Ni-Zr-Al compound Ni2ZrAl (space group Fm-3m, no. 225) by r²SCAN0 => V/N 14.0 Å³/atom
perovskite YTiO3 (space group Pnma) by r2SCAN (remark: without LO-TO splitting) => ω_max(Γ) 607 cm⁻¹; vs observed: highest zone-centre phonon 650 cm⁻¹ (single crystal, 80 K, polarized Raman scattering)
KPb2Cl5 (potassium lead chloride) (space group P21/c, no. 14), on the r2SCAN+rVV10 structure by G0W0 and the Bethe-Salpeter equation, for the lowest exciton, which may be dark or indirect (remark: it relaxed far from the starting structure; estimated for the indirect exciton, with the direct one at 5.08 eV) => calculated E_g,opt 4.94 eV; vs observed: band gap 4.79 eV (monoclinic)
siderite (ferrous carbonate) (space group R-3c, no. 167) by HSE06 => high-frequency dielectric constant 3.17
α-zinc phosphide by optB88-vdW => a 8.129 Å, c lattice constant 11.460 Å; vs observed: a = 8.097, c = 11.45 Å (tetragonal)
hcp cadmium metal by optB88-vdW => a 3.000 Å, c lattice constant 5.795 Å; vs observed: a = 2.979, c = 5.617 Å (hexagonal close-packed)
AuCu3-type uranium trialuminide by vdW-DF2 => ΔH_f -0.37 eV/atom; vs observed: formation enthalpy -27.3 kcal/mol (298 K)
rock-salt AgBr (space group Fm-3m) by HSE06 (remark: of the electrons alone, at long wavelengths) => index of refraction 2.19, Δn 0.000; vs observed: refractive index 2.28 (at 580 nm)